Computed values

| Compound | Space group | Case | Functional | Remark | Result | measured |
|---|---|---|---|---|---|---|
| TiNbC2 | P4/mmm | - | DFT-PBEsol | - | E_f -0.79 eV per atom | - |
| AlNbO₃ | P6̄m2 | - | r²SCAN+rVV10 with independent particles and HSE06's gap | - | polarization anisotropy of the absorption onset 0.24 eV; ion-clamped dielectric constant within the independent-particle approximation (IPA) 6.98; maximum theoretical power conversion efficiency (PCE) of a solar absorber layer 500 nm thick 8.1 %; α at λ = 589 nm 0.00 per μm | - |
| scandium orthovanadate | P2/c | - | DFT (r2SCAN) | - | bulk elastic modulus 159 GPa | ScVO4 (zircon, I41/amd): bulk modulus 178 GPa (300 K, high-pressure powder XRD) |
| Hf₃O₂₀Ti₇ | P2₁/c | - | hybrid DFT (HSE06) | - | average volume per atom 11.0 Å³/atom | - |
| BrClGe | R3m | - | DFT (r2SCAN) | - | ε_inf 4.75; lowest optical phonon frequency at Γ -42 cm-1; max. Gamma-point phonon frequency (incl. LO/TO splitting) 237 cm-1 | - |
| AsB₂Ta₂ | R3̄m | - | r²SCAN, with independent particles | - | 193 nm k value of the film 2.57; real part of the film's complex refractive index at 193 nm 2.28 | - |
| Be₂SSe | I4̄2d | - | r²SCAN+rVV10 | - | bulk elastic modulus 90 GPa | - |
| Ca₂O₆RhV | P2₁/c | - | r²SCAN+U | without LO-TO splitting | maximum zone-center phonon frequency (no LO-TO splitting) 745 cm-1 | - |
| B₄Be₂GeO₂₈Si₅Sr₈ | P4̄ | - | G0W0 with spin-orbit coupling | - | calculated electronic band gap 7.79 eV | - |
| N₃Sc₂Ti | Immm | - | DFT (r2SCAN) | - | E_f -2.09 eV per atom | - |
| Cu₂O₄Ti | Imma | - | r²SCAN+U | - | average volume per atom 10.8 Å³/atom | - |
| bismuth scandium oxide | R3c | - | r²SCAN with spin-orbit coupling | - | spin splitting at the top of the valence band with the r2SCAN meta-GGA 8 meV; CB-edge spin splitting Δc from r2SCAN 241 meV; CBM k-linear spin-splitting strength (r2SCAN+SOC) 0.99 eV Å; r2SCAN Rashba fraction of the CBM spin texture 70 %; fraction of the CBM spin texture along a single axis (r2SCAN) 94 % | - |
| GeO₄W | Cmmm | double counting: following, kelvin: 600 | r²SCAN+DMFT at 600 K, paramagnetic | - | energy gap from paramagnetic DMFT 0.0 eV | - |
| SrW2O6 | C2/m | - | Boltzmann equation in r²SCAN+U | - | relative contribution of phonon coherences to the lattice thermal conductivity at 300 K (BTE, r2SCAN+U) 4.64 %; mean fractional linewidth ⟨Γ/ω⟩ at T = 300 K from the r2SCAN+U phonon Boltzmann equation 2.10 % | - |
| Cu₃Nb₄ScZr | P4/nmm | - | isotropic Eliashberg theory in PBEsol | - | superconducting critical temperature Tc from the isotropic Eliashberg equations 9.8 K | - |
| CdZnO2 | Pmc21 | temperature: 300 | DFT (r2SCAN) | - | c-axis lattice thermal conductivity at 300 K from the Boltzmann transport equation with r2SCAN 11.63 W/m·K; increase in κL from natural abundance to isotopically pure at 300 K in r2SCAN 4.7 % | - |
| Al₅Ga₆MgNb₃O₂₄ | Cm | (101̄)-oriented surface | DFT (r2SCAN) | - | surface energy σ 1.21 J/m^2 | - |
| LiCoSiO4 | Imma | - | hybrid DFT (HSE06) | - | κL along the highest-κL direction (BTE, HSE06, 300 K) 54.77 W/m·K | - |
| BBeZr | P6₃/mmc | (101̄3)-oriented surface | DFT (r2SCAN) | - | WF 3.67 eV | - |
| O₂PbZn | Cmcm | - | hybrid DFT (HSE06) | - | magnetic moment per atom 0.00 μB/atom | - |
| dipalladium silicide | I4/mmm | - | r²SCAN, from the Fermi surface | - | average plasma frequency 7.10 eV | Pd2Si (P-62m): plasma energy 2.8 eV (Drude fit to optical constants) |
| Be₂GeN₄Si | Pmn2₁ | (010)-oriented surface | DFT (r2SCAN) | - | surface energy σ 1.28 J/m^2 | - |
| AlIn₃Mg₂O₈ | C2/m | - | hybrid DFT (HSE06) | - | calculated minimum direct band gap 3.50 eV; calculated band gap including spin-orbit coupling 3.36 eV | - |
| Ba2TaNb4O9 | P4/mmm | - | DFT (r2SCAN) | - | bulk elastic modulus 194 GPa | - |